First-principles data

Within r2SCAN+rVV10, monoclinic NiInNa<sub>2</sub>F<sub>8</sub> (space group #10) is found to have a net magnetization of 0.08 μB/atom.
1T-titanium diselenide (4 GPa, relaxed from P-3c1) was studied in GFN1-xTB (tight binding), where its density of states N(E) averaged over approximately E<sub>F</sub> ± 0.4 eV equals 1.830 states/eV per atom.
Within SevenNet-0 (machine-learned potential), rhombohedral Al<sub>3</sub>Ga<sub>4</sub>PAs<sub>6</sub> (space group #160) is found to have a lowest zone-center optical phonon frequency (negative if imaginary) of 34.12 1/cm.
Within DFT (PBEsol), rhombohedral AlLaB<sub>2</sub>O<sub>6</sub> (space group #148) is found to have a hole effective mass (harmonic mean over directions) of 2.555 m₀.
hexagonal Cs<sub>3</sub>Bi (cesium bismuthide) (space group #194) (lattice parameters set to Fr<sub>3</sub>Bi values) was studied in HSE06 hybrid DFT, where its calculated lowest direct bandgap equals 0.407 eV.
hexagonal Zr<sub>5</sub>HfO<sub>6</sub> (space group #189) was studied in HISS+SOC, where its average volume per atom equals 12.6 Å³ per atom.
monoclinic GeClBr (space group #12) was studied in GLLB-SC, where its m<sub>e</sub>* equals 0.53 m₀.
In experiments on SiI3 (R-3), a = 7.144, c = 22.213 Å (single crystal, 173 K, single-crystal X-ray diffraction). Within HSE06+D3, SiI3 (space group R-3) (remark: doubtful: two programs disagree under rev-vdW-DF2) is found to have a c of 23.11 Å.
Within r2SCAN+rVV10, MoTaS4 (space group P-6m2) (-1.5% uniaxial strain along [0001]) is found to have a lattice parameter along the a axis of 3.255 Å, a c of 12.15 Å, a D<sub>calc</sub> of 6.036 g/cm³, a ⟨d<sub>NN</sub>⟩ of 2.436 Å, a minimum distance from Mo to its nearest neighbors of 2.421 Å and a longest Mo bond length in the first coordination shell of 2.421 Å.
orthorhombic Al<sub>3</sub>Rh<sub>4</sub>Sc (space group #47) was studied in PET-OMat-S (machine-learned potential), where its formation energy from the elements equals -1.06 eV atom⁻¹.
In2Sn7 (space group P-31m) (-0.5% biaxial strain in the (0001) plane) was studied in r2SCAN meta-GGA (remark: doubtful), where its E<sub>strain</sub> equals 0.343 meV atom⁻¹.
Within r2SCAN+rVV10, trigonal Mo<sub>2</sub>WSe<sub>4</sub>Te<sub>2</sub> (space group #156) (+2.4% uniaxial strain parallel to [11-20]) is found to have a calculated bandgap energy of 0.50 eV.
trigonal Bi<sub>2</sub>MnO<sub>6</sub> (space group #162) was studied in DFT (PBEsol) (remark: not the ground state), where its compression modulus equals 160 GPa.
C8H6S2 (space group P21/c) was studied in HSE06+D3 (remark: doubtful), where its m<sub>e</sub>* equals 2.62 m₀.
HfSn3S6Se2 (space group C2) was studied in SevenNet-l3i5 (machine-learned potential), where its compression modulus equals 33 GPa.
Within r2SCAN meta-GGA, Fe2Ni3Ge (space group P-3m1) (at 1.5 GPa) is found to have a net magnetization of 1.12 μB/atom.
As measured, Ru (P63/mmc) has a bulk modulus of 320 GPa. cubic Ru (ruthenium) (space group #225) was studied in MACE-MPA-0 (machine-learned potential), where its compression modulus equals 322 GPa.
orthorhombic Cu<sub>3</sub>SnO<sub>4</sub> (space group #42) was studied in r2SCAN meta-GGA, where its net magnetization equals 0.13 μB/atom.
tetragonal PbGe<sub>4</sub>S<sub>3</sub>Te<sub>2</sub> (space group #107) was studied in SevenNet-0 (machine-learned potential), where its average volume per atom equals 26.1 Å³ per atom.
orthorhombic Li<sub>3</sub>ClI<sub>2</sub> (space group #44) was studied in HSE06 hybrid DFT, where its average volume per atom equals 28.3 Å³ per atom.
Within HSE12s, Ta7Ru (space group Im-3m) (remark: without LO-TO splitting) is found to have a top zone-centre optical mode of 184 1/cm.
Experiment gives Sb2Te3 (R-3m) a band gap of 0.3 eV (300 K). α-antimony telluride was studied in HSE06+D3, where its calculated bandgap energy equals 0.38 eV.
Within SCAN+rVV10, tetragonal AmO<sub>2</sub> (americium dioxide) (space group #141) is found to have a net magnetization of 1.67 μB/atom.
tetragonal AlCd<sub>2</sub>LiTe<sub>4</sub> (space group #121) was studied in MACE-MPA-0+D3(BJ) (machine-learned potential), where its compression modulus equals 34 GPa.
hexagonal AuNi<sub>3</sub> (space group #194) (lattice parameters set to Ni<sub>3</sub>In values) was studied in PBEsol+SOC, where its density of states N(E) averaged over approximately E<sub>F</sub> ± 0.2 eV equals 1.877 states/eV per atom, its maximum atom-resolved spin moment equals 0.521 Bohr magnetons and its highest atom-resolved orbital moment m<sub>L</sub> in absolute value equals 0.037 Bohr magnetons.
monoclinic SnCdCs<sub>2</sub>TeSe<sub>3</sub> (space group #4) was studied in r2SCANh, where its calculated bandgap energy equals 2.59 eV.
Within PBEsol+U, tetragonal VSc<sub>2</sub>PO<sub>8</sub> (space group #119) is found to have a hole effective mass (harmonic mean over directions) of 4.935 m₀.
Within PET-MAD-S 1.6 (machine-learned potential), tetragonal Cu<sub>3</sub>Cd<sub>4</sub> (space group #139) is found to have a Voigt–Reuss–Hill shear modulus of 21.13 GPa, an isotropic Young's modulus in the Voigt–Reuss–Hill (VRH) scheme of 58.38 GPa, a C11 of 100.1 GPa, a C12 of 80.05 GPa, a C13 of 74.85 GPa and a C33 of 86.65 GPa.
Within r2SCAN meta-GGA, tetragonal MgCdSTe (space group #119) (under an applied pressure of 4 GPa) (remark: doubtful: the average over energy may be far from the value at the Fermi level itself, and can even change the other way) is found to have a density of states N(E) averaged over approximately E<sub>F</sub> ± 0.2 eV of 0.051 states/eV per atom.
tetragonal PtBa<sub>2</sub>O<sub>2</sub>F<sub>2</sub> (space group #139) (-3.6% (110) biaxial strain) was studied in DFT-LDA, where its density of states N(E) averaged over approximately E<sub>F</sub> ± 0.2 eV equals 0.455 states/eV per atom.
tetragonal SnZnNa<sub>2</sub>S<sub>4</sub> (space group #121) was studied in DFT (PBEsol), where its average volume per atom equals 24.5 Å³ per atom.
trigonal Zr<sub>3</sub>Hf<sub>2</sub>N<sub>4</sub> (space group #164) was studied in DFT-LDA (remark: doubtful), where its density of states N(E) averaged over approximately E<sub>F</sub> ± 0.2 eV equals 0.455 states/eV per atom.